How well do first-principles methods describe C12H14N4O5 (P-1)?

Volume
- calculated, r2SCAN+rVV10: 9.1 Å³/atom
- expt.: 9.66 Å³/atom (150 K, diffraction)